{"formula": "Zn₂SeTe", "sg": "#160", "xc": "B1WC", "computed band gap [eV]": 1.49, "experiment": "ZnSe0.5Te0.5 (alloy, F-43m): band gap 2.12 eV"}
{"formula": "wurtzite AlP", "sg": "P63mc", "case": "-2.25% biaxial strain in the (0001) plane, other dimensions held", "xc": "GW (G₀W₀@PBEsol)", "computed band gap [eV]": 2.68, "experiment": "unstrained AlP (F-43m): band gap 2.5 eV"}